{"compound": "magnesium copper zirconium oxide MgCu2ZrO4", "space_group": "P-6m2", "method": "PET-OMat-S (machine-learned potential)", "bulk modulus K [GPa]": 128}
{"compound": "Ti-Mo compound TiMo", "space_group": "Cmmm", "method": "LDA", "density of states within about 0.2 eV of the Fermi energy [states/eV per atom]": 1.206, "⟨vF⟩ [10⁵ m/s]": 4.465}
{"compound": "NbNi9Al2", "space_group": "P4/mmm", "system": "-0.75% uniaxial strain along [100]", "method": "PET-MAD-S 1.6 (machine-learned potential)", "average volume per atom [Å³/atom]": 11.3}
{"compound": "B11 TiCu", "system": "at 6 GPa", "method": "GGA-PBEsol", "density of states within about 0.2 eV of the Fermi energy [states/eV per atom]": 0.592, "⟨vF⟩ [10⁵ m/s]": 3.869}
{"compound": "MnRh3B2C2", "space_group": "P-6m2", "system": "+2.4% uniaxial strain along [0001], other dimensions held", "method": "r²SCAN", "density of states within about 0.2 eV of the Fermi energy [states/eV per atom]": 0.279}
{"compound": "HfWTi2O8", "space_group": "Cm", "method": "LAK", "computed Eg [eV]": 0.00}
{"compound": "ordered HgSe0.5Te0.5", "space_group": "R3m", "system": "-1% uniaxial strain along [0001]", "method": "Stillinger-Weber (force field)", "strain energy per atom [meV atom⁻¹]": 0.497, "uniaxial stress (+ tensile, − compressive) [GPa]": -0.514}
{"compound": "lanthanum boride LaB6", "space_group": "Pm-3m", "method": "PET-MAD-S 1.6 (machine-learned potential)", "lowest q = 0 optical phonon frequency ν_opt (minus sign if imaginary) [1/cm]": 128.5}
{"compound": "Pb7Sn", "space_group": "P3m1", "method": "r²SCAN", "average volume per atom [Å³/atom]": 41.1}
{"compound": "Ta-Mo-Cu-Al compound TaMo2Cu2Al6", "space_group": "Cm", "system": "+0.8% biaxial strain in the (001) plane", "method": "GGA-PBE", "largest Mo–ligand distance in the first coordination shell [Å]": 2.972, "ε⊥ (normal to the (001) plane) [%]": -0.782}
{"compound": "TaNbCN", "space_group": "R3m", "system": "-1.5% biaxial strain in the (11-20) plane", "method": "LDA", "average volume per atom [Å³/atom]": 10.5}
{"compound": "hexagonal La2O2S", "space_group": "P-3m1", "system": "-1.2% biaxial strain in the (11-20) plane", "method": "HSE06@PBE", "computed Eg [eV]": 4.28}
{"compound": "tetragonal BaTiO3", "system": "+1% biaxial strain in the (001) plane", "experimental value": "unstrained BaTiO3 (P4mm): volume = 12.81 Å³/atom (298 K, diffraction)", "method": "CHGNet 0.3.0+D3(BJ) (machine-learned potential)", "average volume per atom [Å³/atom]": 13.2}
{"compound": "SrCaW2O6", "space_group": "P4/mmm", "method": "GGA-PBEsol", "formation enthalpy [eV/atom]": -2.41}
{"compound": "Ag-Cu-Pt compound AgCu2Pt", "space_group": "F-43m", "system": "at 6 GPa", "method": "r²SCAN", "average volume per atom [Å³/atom]": 13.7}
{"compound": "hafnium tantalum niobium carbide HfTa2NbC4", "space_group": "I4/mmm", "method": "PET-MAD-S 1.6 (machine-learned potential)", "bulk modulus K [GPa]": 257}
{"compound": "Mg2AsBr", "space_group": "R3m", "system": "at 4 GPa", "method": "GGA-PBE", "cell parameter a [Å]": 4.316, "lattice parameter c [Å]": 19.39, "density ρ [g cm⁻³]": 3.240, "average nearest-neighbor distance ⟨dNN⟩ [Å]": 2.522, "smallest first-neighbour distance of magnesium [Å]": 2.442, "largest Mg–ligand distance in the first coordination shell [Å]": 2.494}
{"compound": "SnGe2SiO8", "space_group": "C2", "method": "RPBE", "remark": "doubtful: it includes the strain energy of another functional's geometry", "formation enthalpy [eV/atom]": -1.64}
{"compound": "tantalum niobium nitride Ta3Nb4N7", "space_group": "I4/mmm", "system": "I4/mmm order with 57% unlike pairs", "method": "PET-OMat-S (machine-learned potential)", "formation enthalpy [eV/atom]": -0.98}
{"compound": "lithium silver niobium oxide Li2AgNbO4", "space_group": "P-6m2", "method": "r²SCAN", "density of states within about 0.2 eV of the Fermi energy [states/eV per atom]": 0.182}
{"compound": "ordered Hf0.75Zr0.25Se2", "space_group": "P-4m2", "method": "WC", "remark": "doubtful: the gap is so narrow that the bands may be crossed or inverted", "computed Eg [eV]": 0.14}
{"compound": "PdPtGeSi", "space_group": "Pmn21", "method": "rSCAN", "computed Eg [eV]": 0.00}
{"compound": "hafnium titanium oxide HfTi2O6", "space_group": "C2", "method": "GGA-PBEsol", "cell parameter a [Å]": 10.27, "b lattice parameter [Å]": 5.722, "lattice parameter c [Å]": 6.383, "density ρ [g cm⁻³]": 3.279, "average nearest-neighbor distance ⟨dNN⟩ [Å]": 1.821, "lattice parameter β (conventional cell) [degrees]": 90.95}
{"compound": "Ag-Cu-Sn compound Ag2CuSn", "space_group": "P21/m", "system": "-2.25% biaxial strain in the (010) plane", "method": "r²SCAN", "largest Sn–ligand distance in the first coordination shell [Å]": 3.214, "ε⊥ (normal to the (010) plane) [%]": 2.689}
{"compound": "tetragonal SrRuO3", "space_group": "I4/mcm", "system": "+1% biaxial strain in the (001) plane", "method": "GGA-PBE", "ε⊥ (normal to the (001) plane) [%]": -0.783}
{"compound": "indium gallium phosphide InGa2P3", "space_group": "P3m1", "system": "+1.5% biaxial strain in the (0001) plane, other dimensions held", "method": "GLLB-SC", "directional harmonic mean hole mass ⟨1/mh*⟩⁻¹ [mₑ]": 0.233}
{"compound": "Ga4Te2SeS", "space_group": "P3m1", "method": "PBE+D3(BJ)", "remark": "without LO-TO splitting", "highest Γ-point phonon frequency [1/cm]": 295}
{"compound": "In2Ga2SSe3", "space_group": "P3m1", "method": "r²SCAN+D3(BJ)", "directional harmonic mean hole mass ⟨1/mh*⟩⁻¹ [mₑ]": 0.370}
{"compound": "hafnium niobium nitride HfNbN2", "space_group": "C2/m", "system": "+2.4% uniaxial strain along [100]", "method": "PET-OMat-S (machine-learned potential)", "average volume per atom [Å³/atom]": 11.4}
{"compound": "W-Mo compound WMo2", "space_group": "Fmmm", "system": "-0.75% biaxial strain in the (001) plane", "method": "GGA-PBE", "largest W–ligand distance in the first coordination shell [Å]": 2.755, "ε⊥ (normal to the (001) plane) [%]": 0.663}
{"compound": "ordered Sn0.5Si0.5O2", "space_group": "F-43m", "method": "GGA-PBEsol", "density ρ [g cm⁻³]": 2.595, "average nearest-neighbor distance ⟨dNN⟩ [Å]": 1.670, "cell parameter a [Å]": 8.141, "mean distance d_avg of the 4 nearest atoms from the Sn site [Å]": 1.902}
{"compound": "cubic SrHfO3", "system": "at 12 GPa", "method": "SevenNet-l3i5 (machine-learned potential)", "bulk modulus K [GPa]": 214}